Computed values

triclinic Cu15 O16 (P$\bar{1}$) was studied in r2SCAN+U+rVV10, where its E$_f$ equals -0.7 eV per atom.
Within r2SCAN, against HSE06's band edges, Ga incorporated on the Sn sublattice (Ga$_{\mathrm{Sn}}$) in orthorhombic calcium stannate (Pnma) is found to have an acceptor CTL w.r.t. VBM of 1.21 eV and an energy separation between the deepest defect level and the nearest band edge of 1.21 eV.
trigonal As1 O2 Zr2 (P$\bar{3}$m1) was studied in DFT-r2SCAN, where its calculated density equals 6.44 g/cc, its energy relative to competing phases equals 222 meV/atom, its E$_{coh}$ equals 6.54 eV per atom and its density of states at the Fermi energy equals 0.59 per eV per atom.
LiNbO3-type FeGaO3 (R3c) was studied in r2SCAN+U, where its magnetic moment per atom equals 0.0 Bohr magnetons per atom. As measured, FeGaO3 (orthorhombic Pc2_1n, Pna21) has a saturation moment per atom of 0.09 μB (ceramic, 5 K, vibrating sample magnetometry).
Within DFT-r2SCAN, Nb2MoC3 (P-3m1) is found to have an E$_f$ of -0.4 eV per atom.
A neutral Si vacancy in GeSi35C36 (P3m1) (Si-rich) was studied in DFT-r2SCAN, where its formation energy E$_f$ equals 7.5 eV.
Within DFT-r2SCAN, MgCdZn2Se4 (I-4) is found to have an E$_f$ of -1.0 eV per atom.
Within DFT-r2SCAN, monoclinic magnesium tungsten nitride (MgWN$_2$) (P2$_1$/m) is found to have an average volume per atom of 10 Å³ per atom.
The (0001) surface of ilmenite NaSbO3 (R-3) (on: anion) was studied in DFT-r2SCAN, where its E$_{ads}$(H) on an anion equals 1.62 eV.
Within DFT-r2SCAN, hexagonal Hf-Co-Ga compound Hf$_2$Co$_3$Ga (P6$_3$/mmc) is found to have a magnetic moment per atom of 0.0 Bohr magnetons per atom.
Within derived from a search for surface states (r2SCAN), NaCl-type barium oxide is found to have a fraction of the bulk semilocal band gap retained at the surface of 100 %.
Within DFT-r2SCAN, the (10$\bar{1}$2) surface of trigonal lanthanum hafnium nitride (La$_2$HfN$_3$) (P$\bar{3}$m1) is found to have an adsorption energy of intact NH$_3$ (r²SCAN) of -0.74 eV.
cubic Laves phase yttrium dialuminide was studied in DFT-r2SCAN, where its root-mean-square Fermi speed ⟨v_F²⟩^(1/2) equals 4.25 10⁵ m/s, its Drude plasma frequency for E ∥ a equals 3.70 eV, its plasma frequency along the b axis equals 3.70 eV and its plasma frequency for light polarized along c equals 3.70 eV.
Within DFT-r2SCAN, the hexagonal Nd3 Rb3 S5 Se1 (21$\bar{3}$0) surface (P6$_3$) is found to have a surface formation energy of 0.6 J/m².
Within DFT-r2SCAN, monoclinic zirconium nickel bismuth nitride (Zr$_{36}$Ni$_{11}$BiN$_{12}$) (Pm) is found to have an E$_f$ of -0.9 eV per atom.
the hexagonal Co-Ni compound Co$_3$Ni (10$\bar{1}$0) surface (P6$_3$/mmc) was studied in DFT-r2SCAN, where its surface formation energy equals 2.4 J/m².